Hg7O3Cl2 (Pbcm): calculated and measured properties

### Volume
| source | value | notes |
|---|---|---|
| lab | 22.09 Å³/atom | diffraction |
| lab | 22.02 Å³/atom | diffraction |
| GGA-PBEsol | 22.11 Å³/atom | calculated |
| CHGNet 0.3.0 (machine-learned potential) | 25.46 Å³/atom | calculated |
| r²SCAN | 22.74 Å³/atom | calculated |
| r²SCAN+D4 | 22.27 Å³/atom | calculated |
| HSE | 23.69 Å³/atom | calculated |